At the HSE12s level, Ca5MnP4 (space group Cm) (remark: not the ground state) shows a largest atomic spin magnetic moment of 4.496 Bohr magnetons.
According to r²SCAN, a (010) slab of Ba3 Cu2 O5 (thickness: approx. 8 Å, indexing: ordered cell, substitution: Sr for outermost Ba) has a largest atomic spin magnetic moment of 0.277 Bohr magnetons.
At the GGA-PBEsol level, Mo incorporated on the Ti sublattice in LiNbO3-type zinc metatitanate (space group R3c, No. 161) (substitution level 1/8) (remark: doubtful: two programs disagree under PBEsol) shows a largest atomic spin magnetic moment of 1.342 Bohr magnetons.
According to r²SCAN, Nb incorporated on the Y sublattice in M'-yttrium tantalate (space group P2/c, No. 13) (substitution level 1/4) (remark: doubtful) has a largest atomic spin magnetic moment of 1.159 Bohr magnetons.
According to r²SCAN, Nb incorporated on the Ga sublattice in corundum-type gallium oxide (substitution level 1/16) (remark: doubtful) has a largest atomic spin magnetic moment of 1.088 Bohr magnetons.
At the HSE06 level, a neutral vacant In site in a sheet of In1 Nb1 O3 (30-atom supercell) (remark: doubtful: differences from other cells or methods may come from unequal k-meshes, smearings or other settings) shows a largest atomic spin magnetic moment of 0.175 Bohr magnetons.
According to r²SCAN, Co1 F8 Mg2 Zn1 (space group P$\bar{1}$, No. 2) has a largest atomic spin magnetic moment of 2.767 Bohr magnetons.
At the BLYP+U level, LiLa2FeO6 (space group R-3) (remark: not the ground state) shows a largest atomic spin magnetic moment of 2.958 Bohr magnetons.
According to HSE06, neutral interstitial Sb in As2 In7 Sb5 (space group P1, No. 1) (42-atom supercell) has a largest atomic spin magnetic moment of 0.136 Bohr magnetons.
At the HSE06 level, Sr4MnSnO8 (space group P4/mmm) (remark: not the ground state) shows a largest atomic spin magnetic moment of 2.740 Bohr magnetons.
At the Hartree-Fock level, double perovskite Ba$_{2}$MoNiO$_{6}$ (remark: not the ground state) shows a largest atomic spin magnetic moment of 1.913 Bohr magnetons. Measurements on Ba2MoNiO6 (Fm-3m) find an ordered moment of 2.04 μB (for Ni, by neutron diffraction, on a powder).
At the r2SCAN+rVV10 level, BaCuCrS3 (space group P21/m) shows a largest atomic spin magnetic moment of 2.914 Bohr magnetons.
According to r²SCAN, a neutral Rh-on-Ni antisite (site 3 of 3) in Fe4 Ni3 Rh1 (space group Pmma, No. 51) (32-atom supercell) has a largest atomic spin magnetic moment of 3.165 Bohr magnetons.
At the HLE16 level, CoOsF6 (space group R-3) shows a largest atomic spin magnetic moment of 2.675 Bohr magnetons.
At the GGA-PBEsol level, Bi incorporated on the Sn sublattice in Hg1 Sn2 Sr4 (space group R$\bar{3}$m, No. 166) (substitution level 1/8) shows a largest atomic spin magnetic moment of 0.032 Bohr magnetons.
At the GGA-PBEsol level, MgNd2TiO6 (space group P21/c) shows a largest atomic spin magnetic moment of 2.860 Bohr magnetons.